Computed values

[GW (G₀W₀@PBE)] cubic boron nitride, P = 2 GPa: theoretical Eg (direct) = 11.09 eV [experiment: BN (hexagonal (layered), P63/mmc): smallest direct gap 6.42 eV (film, 300 K, photocurrent excitation spectroscopy)]